Calculated properties

Within HSE06@PBE, ordered GeS0.25Se0.75 [Pm, no. 6] (-2.4% biaxial strain parallel to (001)) is found to have a computed smallest direct gap of 1.163 eV. Within PBE+D3(BJ), palladous bromide (PdBr2) [C2/c, no. 15] ([001]–[010] shear strain: +3.6%) (remark: doubtful) is found to have a static permittivity of 7.4. SnTiSe4 [P2/m, no. 10] (-3% equibiaxial strain in (100), other strain components zero) was studied in DFT-LDA, where its density of states within about 0.2 eV of the Fermi level equals 0.272 states/eV per atom, its energy relative to the unstrained cell equals 19.09 meV/atom and its mean in-plane stress, positive in tension equals -4.836 GPa. Within DFT-LDA, fluorite-type cobalt disilicide [Fm-3m, no. 225] is found to have a volume of 12.2 Å³ per atom. When it is measured, the volume is 12.87 Å³/atom (diffraction).